Calculated properties

Nb2TaMo3 [Cmm2] by PBEsol → lowest optical phonon at the zone centre (negative if imaginary) 62.95 cm⁻¹, electron-phonon coupling constant λ 0.428, electrons' mean free path at 300 K 9.911 nm
YPd2Sn [Fm-3m], at 7.5 GPa by r²SCAN+SOC → volume 18.2 Å³/atom [lab value: YPd2Sn (Fm-3m) at ambient pressure: volume = 18.96 Å³/atom (diffraction)]